First-principles data

## hcp Cu in P63/mmc, (0001) surface, 10.5 Å film
PBE results
average nearest-neighbor distance ⟨dNN⟩: 2.570 Å
z_max − z_min of the slab's atomic positions: 8.384 Å
shortest interatomic distance d_min: 2.569 Å

## rhombohedral indium gallium sulfide InGaS₃ in R32, rhombohedral, Ga_In[0], 30-atom cell, from the pure elements
PBEsol results
formation energy E_f: 0.04 eV

## Mg2ZnO3 in P21/m, neutral O vacancy (next to 3 Mg and 3 Zn), 24-atom cell, from the pure elements
PBEsol+D3(BJ) results
remark: doubtful: it includes the strain energy of another functional's geometry
formation energy E_f: 5.67 eV

## trigonal cobalt telluride CoTe₂ in P-3m1, trigonal, two-dimensional (2D) nanosheet, 3 layers
PBE results
E_vac − EF: 4.77 eV

## trigonal ordered GaTe₀.₂₅Se₀.₇₅ in P3m1, trigonal, S_Se (site 2 of 3), 1 in 12
r2SCAN+SOC results
remark: doubtful: it includes the strain energy of another functional's geometry
substitution energy E_sub: -0.09 eV

## monoclinic W₃MoSe₇Te in Cm, monoclinic, Mo_Se[0] (site 3 of 7), 24-atom cell
rVV10 results
cell spin magnetic moment: 2 Bohr magnetons
largest local magnetic moment (spin contribution): 1.340 Bohr magnetons

## hexagonal Sr-Ga-Al compound SrGaAl in P-6m2, hexagonal, (11-20) facet, 10.9 Å film
LDA results
E_vac − EF: 3.40 eV

## trigonal ordered Ge₀.₀₆₂₅Si₀.₉₃₇₅ in P3m1, trigonal, Vac_Si[0] (site 12 of 15), 48-atom cell
GFN1-xTB (tight binding) results
calculated energy separation between the highest filled and lowest empty states: 0.000 eV

## monoclinic Cd₃Br₅Cl in Cm, monoclinic
LDA results
hole conductivity effective mass (directional harmonic mean): 0.863 m_0
maximum zone-centre vibrational frequency of the computational cell: 214.9 cm⁻¹
energy of mixing ΔE_mix (reference states: CdCl₂ and CdBr₂, both in space group R-3m): 2.481 meV per atom

## trigonal Ga₃Al₃As₃SbP₂ in P31m, trigonal, Zn_Ga, 1 in 9
PBEsol results
remark: doubtful
substitution energy E_sub: 0.72 eV

## zinc telluride ZnTe
bond-order (force field) results
cell volume per atom: 27.4 Å³ per atom
observed: volume = 28.08 Å³/atom (diffraction)

## trigonal AlBN₂ in P3m1, trigonal, Vac_B[0] (site 2 of 2), under -2% of biaxial strain in the (0001) plane (on the ordered crystal's own axes), 32-atom cell
r2SCAN results
calculated largest spacing between adjacent energy levels near the Fermi level: 2.400 eV
calculated energy separation between the highest filled and lowest empty states: 0.000 eV

## tetragonal yttrium ruthenium silicide YRu₂Si₂ in I4/mmm, tetragonal, (100) facet, 6.2 Å film
r2SCAN results
remark: doubtful: the average over energy may be far from the value at the Fermi level itself, and can even change the other way
D(E) averaged from about 0.2 eV below to about 0.2 eV above EF: 0.636 states/eV per atom

## dolomite-type BaB₂TiO₆ in R-3, rhombohedral
PBE results
a: 5.072 Å
c: 16.83 Å
crystal density: 4.023 g/cm3
average nearest-neighbor distance ⟨dNN⟩: 1.584 Å
average bond length from B to its 3 closest atoms: 1.382 Å
observed: a = 5.026, c = 16.397 Å (single crystal, single-crystal X-ray diffraction)

## rhombohedral AlBNSb in R3m, rhombohedral, (11-20) facet, 8.5 Å film
PBEsol results
E_vac − EF: 4.30 eV

## monoclinic cadmium aluminum sulfide CdAl₂S₄ in C2, monoclinic
r2SCAN results
a: 7.912 Å
lattice parameter b: 10.15 Å
c: 5.594 Å
crystal density: 3.080 g/cm3
average nearest-neighbor distance ⟨dNN⟩: 2.297 Å
average bond length from Al to its 4 closest atoms: 2.257 Å
observed: CdAl2S4 (defect chalcopyrite, I-4): density = 3.04 g/cm³ (298 K)